Na2Tm2B2TeO10 (P21/c): calculated and measured properties

Volume
- measured: 11.82 Å³/atom (293 K, diffraction)
- calculated, r2SCAN meta-GGA: 11.69 Å³/atom